Computed values

DFT (LDA) run on rhombohedral Hg3PbS2Te2 in #160 finished: formation energy per atom = -0.1 eV per atom
EAM (force field) run on hexagonal Al2NiAgTi2 in #187 finished: Voigt–Reuss–Hill shear modulus = 21.85 GPa, isotropic Young's modulus in the Voigt–Reuss–Hill (VRH) scheme = 60.29 GPa, elastic constant C11 = 114.7 GPa, elastic constant C12 = 70.50 GPa, elastic constant C13 = 50.86 GPa, elastic constant C33 = 182.7 GPa
DFT-PBEsol run on hexagonal diamond Si, (0001)-plane biaxial strain: -0.75% (remark: without LO-TO splitting) finished: highest-frequency Γ mode without LO–TO splitting = 510 cm^-1; vs measured: unstrained Si (4-layer polytype, P63/mmc): highest zone-centre phonon 516 cm⁻¹ (powder, Raman at room temperature)
DFT-PBEsol run on MgZn4S3Te2 in Imm2, +2% uniaxial strain along [100] (remark: doubtful) finished: static εr = 10
DFT-PBEsol run on orthorhombic Pt2Nb in #71, +1% strain applied along the [010] axis (remark: without LO-TO splitting) finished: highest-frequency Γ mode without LO–TO splitting = 196 cm^-1
vdW-DF3-opt2 run on tetragonal Sn3Si7 in #119, +3% strain applied along the [110] axis finished: strain energy = 5.554 meV per atom, axial stress under uniaxial loading (tensile positive) = 2.529 GPa
DFT-PBEsol run on tetragonal Zn2Pb2MgSe5 in #119 (remark: doubtful) finished: direction-averaged hole mass mh (harmonic mean) = 0.710 mₑ
DFT-PBEsol run on trigonal In2MoZr3C2 in #156 finished: room-temperature resistivity = 31 μΩ-cm
DFT-PBEsol run on trigonal Zn4HgMg3Te8 in #156 finished: calculated band gap = 0.6 eV
HISS run on orthorhombic Al3CuNi2 in #65 finished: average DOS within approximately ±0.2 eV of the Fermi level = 0.192 states/eV per atom, Voigt–Reuss–Hill shear modulus = 84.04 GPa, isotropic Young's modulus in the Voigt–Reuss–Hill (VRH) scheme = 214.7 GPa, isotropic Poisson ratio (VRH) = 0.278, longitudinal wave velocity of the polycrystalline aggregate = 6.736 km s⁻¹, polycrystalline transverse sound velocity = 3.738 km s⁻¹
DFT-HSE06 run on orthorhombic GaSr2Si in #38 finished: average DOS within approximately ±0.2 eV of the Fermi level = 0.296 states/eV per atom, average vF = 4.481 10⁵ m/s
DFT (LDA) run on tetragonal Rh4CaP3 in #123 finished: formation energy per atom = -1.0 eV per atom
DFT-r2SCAN run on 4H-ZnS in #186, +2% strain applied along the [11-20] axis finished: average lateral strain = -0.588 %
DFT-HSE06 run on orthorhombic AuBaSi in #51, with the lattice vectors of SrAuSi finished: calculated band gap = 0.0 eV
EAM (force field) run on tetragonal Co3WTi4 in #123 finished: mean atomic volume = 15 Å3/atom
DFT-HSE06 run on monoclinic Nb2Se3 in #11 finished: calculated band gap = 0.0 eV; vs measured: band gap 0 eV (a metal, no gap)
SevenNet-l3i5 (machine-learned potential) run on Hf6MoW2Pd3 in Cmmm finished: mean atomic volume = 18 Å3/atom
MACE-MPA-0 (machine-learned potential) run on tetragonal GaRhSr in #129 finished: elastic constant C44 = 21.93 GPa, isotropic Poisson ratio (VRH) = 0.208, longitudinal wave velocity of the polycrystalline aggregate = 3.170 km s⁻¹, polycrystalline transverse sound velocity = 1.924 km s⁻¹, elastic-constant Debye temperature TD = 217.5 K
HSE12 run on MgSe in R3m, +1.6% uniaxial strain along [1-100] finished: calculated direct gap Eg,dir = 3.900 eV; vs measured: unstrained MgSe (zinc blende, F-43m): band gap 4.05 eV (300 K)
DFT-r2SCAN run on tetragonal CuPd2Mg in #123 finished: formation energy per atom = -0.5 eV per atom
DFT-r2SCAN run on ScIn2YN4 in R3m finished: electron effective mass = 0.43 mₑ
DFT-r2SCAN run on monoclinic In4Si3GeO14 in #6 finished: formation energy per atom = -2.3 eV per atom
DFT-PBEsol run on K4Pd2S3O3 in Cm finished: polycrystalline transverse sound velocity = 2.060 km s⁻¹, elastic-constant Debye temperature TD = 257.1 K
DFT-r2SCAN run on tetragonal AlPt2MgCd in #119 finished: formation energy per atom = -0.6 eV per atom
revTPSS run on CaCuP in P63/mmc (remark: doubtful: it includes the strain energy of another functional's geometry) finished: formation energy per atom = -0.8 eV per atom
DSH run on rock-salt SrSe in Fm-3m, -3.6% biaxial strain in the (001) plane, other dimensions held finished: calculated band gap = 3.5 eV; vs measured: unstrained SrSe (NaCl structure, Fm-3m): band gap 3.81 eV (2 K, indirect, X-Gamma)
DFT (LDA) run on monoclinic VZrS4 in #10 finished: magnetic moment per atom = 0.2 μB/atom
DFT-PBEsol run on tetragonal La3O4I in #123 finished: calculated direct gap Eg,dir = 2.938 eV
DD-r2SCANH run on tetragonal LiCsI2 in #129 finished: calculated band gap = 5.9 eV
DFT-r2SCAN run on orthorhombic PdRa2O3 in #71 finished: lattice constant a = 4.001 Å, b lattice parameter = 4.155 Å, c = 13.62 Å, ρ = 8.896 g/cc, ⟨dNN⟩ = 2.303 Å, average bond length from Ra to its 7 closest atoms = 2.848 Å
rev-vdW-DF2 run on rhombohedral Al2In3P2Sb3 in #160 (remark: doubtful: it includes the strain energy of another functional's geometry) finished: formation energy per atom = -0.1 eV per atom
DFT-PBEsol run on tetragonal AgRh2Ru in #123 finished: elastic constant C13 = 164.4 GPa, elastic constant C33 = 316.5 GPa, elastic constant C44 = 121.5 GPa, Drude plasma energy ħω_p averaged over directions = 6.753 eV, Drude ħω_p (ab-plane component) = 7.263 eV, unscreened plasma frequency along c = 5.595 eV